{"formula": "Ag2BeSnTe4", "sg": "No. 82", "xc": "r2SCAN", "volume [Å³/atom]": 30}
{"formula": "F24In7LiSi4", "sg": "No. 215", "xc": "PBE0", "volume [Å³/atom]": 17}
{"formula": "Zr2TiN3", "sg": "Immm", "xc": "PBEsol", "volume [Å³/atom]": 11}
{"formula": "BaGa2S6Si", "sg": "No. 1", "xc": "r2SCAN+rVV10", "volume [Å³/atom]": 23}
{"formula": "CaNi6Zn6", "sg": "No. 71", "xc": "r2SCAN", "volume [Å³/atom]": 13}
{"formula": "Al3Pd4Si", "sg": "No. 146", "xc": "r2SCAN", "volume [Å³/atom]": 14}
{"formula": "Hf5Te", "sg": "C2/m", "xc": "r2SCAN", "volume [Å³/atom]": 22}
{"formula": "Ba15Cu8VO24", "sg": "C2", "xc": "r2SCAN+U", "volume [Å³/atom]": 17}
{"formula": "La2O2(O2)", "sg": "C2/m", "xc": "HSE06", "volume [Å³/atom]": 15}
{"formula": "La5Mn5O16", "sg": "P1", "xc": "r2SCAN", "volume [Å³/atom]": 12}
{"formula": "Ag16B8Ga7S32Sb", "sg": "No. 1", "case": "NM calculation", "xc": "r2SCANh", "volume [Å³/atom]": 19}
{"formula": "Ca2FP", "sg": "No. 59", "xc": "r2SCAN", "volume [Å³/atom]": 21}
{"formula": "HP3-S2Si", "xc": "r2SCAN", "volume [Å³/atom]": 22, "measured": "volume = 21.34 Å³/atom (diffraction)"}
{"formula": "InLa3O6", "sg": "No. 36", "xc": "r2SCANh", "volume [Å³/atom]": 16}
{"formula": "Al48Ge11O96Zr", "sg": "No. 12", "xc": "r2SCAN", "volume [Å³/atom]": 10}
{"formula": "As3Cd2SbSn2", "sg": "No. 5", "xc": "r2SCAN+rVV10", "volume [Å³/atom]": 30}
{"formula": "HgSe4Zn3", "sg": "No. 31", "xc": "HSEsol", "volume [Å³/atom]": 24}
{"formula": "MgAs2O4", "sg": "P42/mbc", "xc": "r2SCAN", "volume [Å³/atom]": 14}
{"formula": "Y15MnO16(O2)8", "sg": "Cm", "xc": "r2SCAN", "volume [Å³/atom]": 13}
{"formula": "double perovskite Sr2AlTaO6", "sg": "Fm-3m", "xc": "r2SCAN", "volume [Å³/atom]": 12}
{"formula": "MgO4Zn3", "sg": "No. 8", "xc": "r2SCANh", "volume [Å³/atom]": 12}
{"formula": "Fe3IrNb2", "sg": "No. 194", "xc": "r2SCAN", "volume [Å³/atom]": 14}
{"formula": "BiOS", "sg": "No. 64", "xc": "rev-vdW-DF2", "volume [Å³/atom]": 18}
{"formula": "Ba3O6Se", "sg": "No. 148", "xc": "r2SCAN+rVV10", "volume [Å³/atom]": 16}
{"formula": "CTeZr2", "sg": "No. 194", "xc": "r2SCAN+rVV10", "volume [Å³/atom]": 18}
{"formula": "Th2MgGe2", "sg": "P4/mbm", "xc": "r2SCAN", "volume [Å³/atom]": 24}
{"formula": "Zn16GeSi7O32", "sg": "I-4", "xc": "r2SCANh", "volume [Å³/atom]": 11}
{"formula": "Cu2MoBr6", "sg": "R-3", "xc": "r2SCAN+D4", "volume [Å³/atom]": 26}
{"formula": "CNb2SiZr", "sg": "No. 63", "xc": "r2SCAN", "volume [Å³/atom]": 15}
{"formula": "Hf3ZrN4", "sg": "R-3m", "xc": "r2SCAN", "volume [Å³/atom]": 12}
{"formula": "B2HfNi5O10", "sg": "No. 62", "xc": "r2SCAN+U", "volume [Å³/atom]": 10, "measured": "volume = 9.78 Å³/atom (diffraction)"}
{"formula": "CaGe2NaRu", "sg": "No. 12", "xc": "r2SCAN", "volume [Å³/atom]": 21}